Calculated properties

1. rhombohedral Ca$_{3}$CoRhO$_{6}$ [No. 167]: DFT (PBEsol) (remark: doubtful: the run may have ended in a false, metastable or unconverged electronic or spin state) DOS within ~0.4 eV of E$_{F}$ 0.448 states/eV per atom, spin polarization near the Fermi level -57.50 %
2. BaPdGe [P213], (001) surface, 10.1 Å film: HISS DOS within ~0.2 eV of E$_{F}$ 0.536 states/eV per atom
3. tetragonal magnesium silicide [No. 129], Mg$_\text{Si}$[0] defect, 24-atom cell, Mg-rich: HSE06 hybrid DFT (remark: doubtful: it includes the strain energy of another functional's geometry) E$_{form}$ 1.24 eV
4. Sc6PtCu5 [Cmmm], (010) surface, 6.8 Å film: r²SCAN+SOC computed energy gap 0.00 eV
5. rhombohedral Al$_{2}$AsSb [No. 166]: DFT-LDA DOS within ~0.4 eV of E$_{F}$ 0.368 states/eV per atom
6. tetragonal Ca$_{4}$RhPd$_{3}$ [No. 123]: HSE06 hybrid DFT DOS within ~0.4 eV of E$_{F}$ 0.313 states/eV per atom
7. CaYTeSe [R3m], neutral N interstitial, 28-atom cell: WC DOS within ~0.4 eV of E$_{F}$ 0.302 states/eV per atom
8. CoPSe [Pca21], Si substituting for P, 1 in 8: SevenNet-0 (machine-learned potential) ΔE$_{sub}$ 0.02 eV
9. tetragonal aluminum niobate [No. 109]: DFT (PBEsol) enthalpy of formation -2.84 eV atom⁻¹
10. trigonal InBi$_{4}$Te$_{7}$ [No. 164], W$_\text{Bi}$ defect (site 1 of 2), 25% W: r²SCAN+SOC DOS within ~0.4 eV of E$_{F}$ 0.453 states/eV per atom
11. orthorhombic lithium peroxide(110) slab [No. 62], 7.9 Å film: DFT (PBEsol) computed energy gap 2.14 eV [experiment: bulk LiO (P63/mmc): optical gap = 3.0 eV (powder, 295 K, UV/Vis diffuse reflectance)]
12. monoclinic Mg$_{3}$Se$_{2}$Te [No. 9], P$_\text{Se}$ defect (site 1 of 2), 1 in 16: SOGGA11-X computed highest occupied to lowest unoccupied eigenvalue gap 2.755 eV, net spin magnetisation per cell 1 Bohr magnetons, maximum spin magnetic moment on a single atom 0.315 Bohr magnetons
13. orthorhombic barium metaniobate [No. 55]: AM05 computed maximum bandgap in the neighbourhood of the Fermi energy 2.631 eV, computed highest occupied to lowest unoccupied eigenvalue gap 2.631 eV [experiment: BaNb2O6 (C2221): band gap = 3.77 eV (powder, diffuse reflectance)]
14. CrGe2F6 [P-1], neutral Cr vacancy, 36-atom cell: rVV10 computed highest occupied to lowest unoccupied eigenvalue gap 0.463 eV
15. monoclinic Sb$_{2}$STe$_{2}$ [No. 6]: r²SCAN+D3(BJ) enthalpy of formation -0.18 eV atom⁻¹
16. orthorhombic MgNb$_{2}$S$_{4}$(100) slab [No. 58], 5.7 Å film: HSE06 hybrid DFT computed energy gap 0.79 eV
17. monoclinic In$_{2}$Ga$_{3}$BAs$_{6}$ [No. 6]: SCAN+rVV10 (remark: doubtful: it includes the strain energy of another functional's geometry) enthalpy of mixing ΔH$_{mix}$ from the Pm end members In$_{5}$BAs$_{6}$ and Ga$_{5}$BAs$_{6}$ 20.44 meV per atom
18. trigonal Hf$_{2}$TiSe$_{3}$Te$_{3}$ [No. 156], As$_\text{Te}$ defect (site 3 of 3), 1 in 12: DFT-LDA DOS within ~0.4 eV of E$_{F}$ 0.275 states/eV per atom
19. AgInTe2 [P3m1]: DFT-LDA (remark: doubtful: it includes the strain energy of another functional's geometry) enthalpy of formation -0.14 eV atom⁻¹ [experiment: AgInTe2 (I-42d): formation enthalpy = -123 kJ/mol, or -0.3187 eV/atom]
20. orthorhombic Cd$_{4}$ZnSe$_{2}$Te$_{3}$ [No. 44]: r2SCAN meta-GGA effective mass of electrons 0.09 m_e
21. triclinic Mg$_{9}$AlPd$_{4}$Cu$_{2}$ [No. 1], far pair: DFT (PBEsol) DOS within ~0.4 eV of E$_{F}$ 0.343 states/eV per atom
22. tetragonal Ti$_{2}$WRu [No. 123]: MACE-MPA-0 (machine-learned potential) G$_{Hill}$ 75.91 GPa, modulus of elasticity (Hill average) 199.6 GPa, elastic constant C$_{11}$ 307.6 GPa, elastic constant C$_{12}$ 122.4 GPa, elastic constant C$_{13}$ 112.1 GPa, elastic constant C$_{33}$ 308.2 GPa
23. tetragonal CrMnRh$_{4}$Al$_{2}$ [No. 123], W$_\text{Cr}$ defect, 1 in 4: DFT (PBEsol) DOS within ~0.4 eV of E$_{F}$ 0.571 states/eV per atom, spin polarization near the Fermi level 58.01 %, net spin magnetisation per cell 27.53 Bohr magnetons, maximum spin magnetic moment on a single atom 3.644 Bohr magnetons
24. monoclinic MgLi$_{2}$SiSe$_{2}$S$_{2}$ [No. 5]: r2SCAN meta-GGA mean atomic volume 21.7 Å3/atom